CuInSnS₄ (space group Imma, No. 74); r2SCAN; calculated band gap 0.68 eV [observed: CuInSnS4 (alloy, Fd-3m): band gap = 1.52 eV (UV-vis-NIR spectroscopy)]
(210)-oriented α-NaCoPO₄ surface; r2SCAN+rVV10; semilocal ionisation energy 4.86 eV; semilocal electron affinity 3.04 eV
AgTi2(PO4)3 (space group R-3c); r2SCAN; bulk modulus 139 GPa
Y₃ScO₆ (space group R3̄, No. 148), Sc antisite on the Y site; r2SCAN, against HSE06's band edges; defect's donor level, below the conduction-band bottom 5.54 eV; defect's acceptor level, above the valence-band top 5.85 eV; defect's deepest level, from the nearer band edge 0.68 eV
Al2CO (space group R-3m), interstitial Fe; the study of a defect (r2SCAN, against HSE06's band edges); defect's formation energy in mid-gap, under the growth that favours it 4.69 eV; interstitial's formation energy in mid-gap, from its element 4.54 eV
BSb (space group F-43m), face: (1 1 0); a search for surface states (r2SCAN); calculated gap at the face 0.23 eV
Hg₂CdTeSe₂ (space group Imm2, No. 44); r2SCAN+rVV10; volume 30.7 Å³ per atom
spinel MgSc2Se4 (space group Fd-3m), (311) surface; r2SCAN; surface energy 0.67 J/m²
Cu8Ga7BO16 (space group P1); r2SCAN; calculated band gap 0.47 eV
TiMnGe (space group P6̄2m, No. 189); r2SCAN; volume 15.3 Å³ per atom
Pb2Pa2O7 (space group Cmmm); DD-RSH-CAM with spin-orbit coupling; calculated band gap 3.71 eV
MgHf₂O₅ (space group Cmcm, No. 63); HSE06; volume 13.3 Å³ per atom
Hf₅Te (space group C2/m, No. 12); r2SCAN; calculated band gap 0.00 eV
Ti₃Ge (space group I4̄, No. 82); r2SCAN; energy of formation -0.49 eV per atom
(001)-oriented Ba₂CdAs₂ surface (space group Cmc2₁, No. 36); r2SCAN+rVV10 (remark: may be polar); surface energy 0.74 J/m²
HfPtZn2 (space group Cmcm), (001) surface; RPBE (remark: on (001), C next to Hf, H to Hf and Pt); barrier to splitting gaseous CH4 in RPBE 0.967 eV; transition-state energy for splitting CH4 in RPBE 0.97 eV; energy of CH4's fragments side by side in RPBE 0.39 eV